DFT results

Q: What does r²SCAN+rVV10 give for CoAuNa2O4 (space group Cm) (+0.75% biaxial strain in the (100) plane)?
A: The largest spin moment on one atom is 1.621 μB, the energy relative to the unstrained cell is 0.540 meV/atom and the mean in-plane stress, positive in tension is 0.843 GPa.

Q: What does PBEsol+SOC give for CdMnFr2BrCl5 (space group Cm)?
A: The largest spin moment on one atom is 4.425 μB and the largest orbital moment on one atom, in size is 0.004 μB.

Task: estimate the DD-PBE0 result for MoK2OBr5 (space group I4mm).
Answer: largest spin moment on one atom 0.491 μB

Q: What does GGA-PBEsol give for Li3GdAs2 (space group P-3m1)?
A: The largest spin moment on one atom is 6.963 μB.

Task: estimate the TASK result for RhLi3O4 (space group Cmmm) (+2% biaxial strain in the (010) plane).
Answer: largest spin moment on one atom 1.088 μB

Q: What does r²SCAN give for Ni2SiO4 (space group Fd-3m) (+1.6% biaxial strain in the (110) plane)?
A: The largest spin moment on one atom is 1.686 μB, the energy relative to the unstrained cell is 5.692 meV/atom and the mean in-plane stress, positive in tension is 6.046 GPa.
As measured, unstrained Ni2SiO4 (Pnma) has an ordered moment of 2.08 μB (for Ni, 2 K, neutron powder diffraction).

Q: What does HISS give for CoBaAsO6 (space group P312)?
A: The largest spin moment on one atom is 1.729 μB.

Q: What does PBEsol+SOC give for AgMoFr2Br6 (space group Fm-3m)?
A: The largest spin moment on one atom is 2.510 μB and the largest orbital moment on one atom, in size is 0.044 μB.

Task: estimate the vdW-DF-C09 result for RuLiF6 (space group P312) (+2% biaxial strain in the (11-20) plane).
Answer: largest spin moment on one atom 1.965 μB, energy relative to the unstrained cell 1.972 meV/atom and mean in-plane stress, positive in tension 1.298 GPa

Task: estimate the PBEsol+U+SOC result for RbGdS2 (space group R-3m).
Answer: largest spin moment on one atom 6.828 μB and largest orbital moment on one atom, in size 0.007 μB

Task: estimate the LDA result for NiMg3O4 (space group Pm-3m) (-3% uniaxial strain along [110]).
Answer: largest spin moment on one atom 1.072 μB

Q: What does B1WC give for MnLaSbO6 (space group P312)?
A: The largest spin moment on one atom is 2.843 μB.